DFT results

We ran PBE+D3(BJ) on Na6ZnSn2 (C2/m) and found that its theoretical band gap E_g is 0.00 eV.

We ran MACE-MPA-0 (machine-learned potential) on the (010) surface plane of orthorhombic Mg3Zn2O5 (No. 71) (film thickness 6.4 Å) and found that its surface formation energy is 0.75 J m-2.

We ran SCAN on Sn substituting for Cr (site 1 of 2) in GeCr2SiTe6 (R3) (1 in 6) (remark: doubtful: it includes the strain energy of another functional's geometry) and found that its energy of substitution is 0.95 eV.

We ran LDA on triclinic HfZrBr7Cl (No. 1) (remark: doubtful: it includes the strain energy of another functional's geometry) and found that its formation energy per atom is -1.76 eV atom⁻¹.

When a sheet of Sb4S3Se3 (Pmc21) (2 layers) is calculated with PBE0@PBE, the theoretical band gap E_g is 1.95 eV. In experiments on Sb4S3Se3 (alloy, Pnma), the band gap is 1.33 eV (nanostructure, optical absorption).

We ran r²SCAN on Sn substituting for As (site 3 of 3) in Al2PAs (Cm) (8.33% Sn) and found that its maximum local spin moment is 0.118 μB.

When Fe_Ga (site 3 of 4) in trigonal Ga4Se3S (No. 156) (1-in-16 doping, with -2.4% equibiaxial strain parallel to (0001)) is calculated with PBE+D3(BJ), the unit-cell parameter a is 3.639 Å, the lattice parameter c is 15.86 Å, the doped-site bond distance d_avg, averaged over the 4 nearest neighbours is 2.400 Å and the lattice volume change on a per-atom basis is -1.019 %.

When the (100) surface of SiC (Ama2) (8.6 Å film) is calculated with AM05 (remark: doubtful: the gap is so narrow that the bands may be crossed or inverted), the theoretical E_g (direct) is 0.282 eV. In the lab, bulk SiC (cubic, F-43m) shows a smallest direct gap of 6.0 eV (300 K).